Calculated properties

| Compound | Space group | System | Theory | Remark | Result | measured |
|---|---|---|---|---|---|---|
| Cu3Au-type PdCu3 | - | - | r2SCAN | - | mean atomic volume 12.4 Å^3/atom | volume = 12.56 Å³/atom (diffraction) |
| sphalerite (ZnS) | - | - | PBEsol | - | K_0 81 GPa | bulk modulus = 75.2 GPa (sphalerite, isotropic polycrystal average) |
| zinc-blende BAs | - | -1.5% uniaxial strain along [110] | HSE06@PBE | - | calculated minimum direct band gap 3.852 eV | unstrained BAs (zinc blende, F-43m): smallest direct gap = 4.12 eV (300 K, spectroscopic ellipsometry) |
| nitratine (NaNO3) | - | - | MACE-MPA-0 (machine-learned potential) | - | mean atomic volume 13.3 Å^3/atom | volume = 12.48 Å³/atom (293 K, diffraction) |
| Zr2Ni | I4/mcm, #140 | - | r2SCAN | - | mean atomic volume 18.3 Å^3/atom | volume = 18.47 Å³/atom (diffraction) |
| HfNb2N3 | I4/mmm, #139 | on the lattice of HfZr2N3 | optB88-vdW | - | calculated electronic band gap 0.00 eV | - |
| RuIrAgCu | P3m1, #156 | - | r2SCAN | - | elastic Debye temperature θ_D 339.4 K | - |
| half-Heusler MgAuSn | F-43m, #216 | - | PET-OMAD-S (machine-learned potential) | without LO-TO splitting | highest optical phonon frequency at Γ 212 1/cm | - |
| MgGeO2 | R-3m | - | PBEsol | - | hole conductivity effective mass (directional harmonic mean) 0.497 mₑ; VRH shear modulus G 63.19 GPa; Hill Young's modulus E_H 164.3 GPa; elastic tensor component C11 213.2 GPa; elastic tensor component C12 78.25 GPa | - |
| LiYS2 | R-3m, #166 | - | GW (G0W0 from PBE) | - | calculated electronic band gap 3.08 eV | - |
| ScMg4 | I4/m, #87 | - | LDA | - | mean density of states in a window of roughly ±0.2 eV centred on E_F 0.768 states/eV per atom | - |
| hcp Cd | - | at 1 GPa | PBEsol | without LO-TO splitting | highest optical phonon frequency at Γ 123 1/cm | - |
| ordered Cs0.25Na0.75F | Pm-3m, #221 | - | PBEsol | - | VRH shear modulus G 17.24 GPa; Hill Young's modulus E_H 44.34 GPa; highest Gamma-point phonon wavenumber of the calculated cell 338.6 1/cm; VRH Poisson's ratio 0.286; longitudinal wave speed c_L in a polycrystal 4.246 km s⁻¹; transverse wave speed c_T in a polycrystalline solid 2.324 km s⁻¹ | - |
| rock-salt HfC | Fm-3m | at 8 GPa | PBE+SOC | - | mean atomic volume 12.1 Å^3/atom | - |
| Zn2TeSe | P-4m2 | - | PBEsol | - | K_0 55 GPa | - |
| ordered Sc0.5Al0.5N | P4/mmm, #123 | - | WC | - | conduction-band effective mass 0.21 mₑ | - |